Calculated properties

Formula & Space group & System & Functional & Result & experiment \\
\hline
Zn₂FeCr₃O₈ & R3̄m & neutral O vacancy & r²SCAN+U & change in total supercell magnetisation on introducing a vacancy 0.00 μ_B & - \\
FeTaNb₂Se₁₀ & Pm & - & r²SCAN+rVV10 & formation energy per atom -0.72 eV per atom & - \\
Cd₄ZnS₅ & I4̄ & neutral Cd vacancy, in the cadmium-rich limit & r²SCAN+rVV10 & E_form 4.26 eV & - \\
Li₂Mo₃S₄ & P1 & neutral Mo vacancy & r²SCAN+rVV10 & change in total supercell magnetisation on introducing a vacancy 0.00 μ_B & - \\
Bi₆TeO₁₂ & R3̄ & - & r²SCAN+rVV10 & Wulff shape elongation 1.85; degree of flatness of the equilibrium particle shape 1; Wulff area fraction of the main facet family 66 %; Wulff-shape surface energy Σγ_hkl A_hkl/ΣA_hkl 0.53 J/m2; ΔEf (5 nm particle) -1.271 eV per atom; particle sphericity from the Wulff construction 0.87 & - \\
AgCuHgSiSe₄ & I4̄ & - & r²SCAN+rVV10 & formation energy per atom -0.31 eV per atom & - \\
Ba₂ZnAs₂ & Ibam & - & HSE06 hybrid DFT & computed direct band gap 1.36 eV; computed Eg^SOC 1.14 eV & - \\
Zn₂TaN₃ & Cmc2₁ & neutral Ta vacancy & r2SCAN meta-GGA & change in total supercell magnetisation on introducing a vacancy 1 μ_B & - \\
Ti₈Rh₇Al₁₅ & Imm2 & - & r2SCAN meta-GGA & K0 159 GPa & - \\
ZnInAlS₄ & I4̄ & (100) surface plane & r²SCAN+rVV10 & ionization energy 6.59 eV & - \\
CaZnSi₂O₆ clinopyroxene & - & - & HSEsol & atomic volume 10.9 A^3/atom & volume = 11.10 Å³/atom (298 K, diffraction) \\
CaB₆O₁₀ (calcium hexaborate) & P2₁/c & - & r2SCAN meta-GGA & formation energy per atom -2.73 eV per atom & - \\